Simulation summary

- TaLi$_2$SbO$_6$ (space group R3): LDA mean electron mass 0.74 m_e
- Al$_3$As$_2$Sb (space group Cm): r2SCAN volume 24.9 Å³/atom
- InAlN2 (space group Cm), +1.2% uniaxial strain along [010]: HSE06@PBE computed band gap 2.26 eV; vs expt.: Al0.5In0.5N (alloy, wurtzite, P63mc): optical gap = 2.56 eV (film, sputtered on sapphire, degenerate n-type 10^20-10^21 cm-3, Burstein-Moss shifted)
- B$_6$P$_5$As (space group Cm): GFN1-xTB (tight binding) shear modulus (Hill average) 133.8 GPa, Young's modulus (Hill average) 314.3 GPa, Poisson's ratio (Hill average) 0.174, Vickers hardness (empirical estimate) 20.21 GPa, longitudinal speed of sound in a polycrystal 10.05 km/s, transverse speed of sound in a polycrystal 6.315 km/s
- NaCuBr2 (space group P4/mmm): PET-MAD-S 1.6 (machine-learned potential) lowest optical phonon at the zone centre (negative if imaginary) -82.63 cm⁻¹
- Bi3AsO7 (space group P-1): mBJ computed band gap 2.99 eV
- wurtzite BiIn: PBE volume 40.1 Å³/atom; vs expt.: BiIn (P4/nmm): volume = 29.88 Å³/atom (diffraction)
- CeAgSn (space group P63mc): PBE+D3 net moment 0.33 μB/atom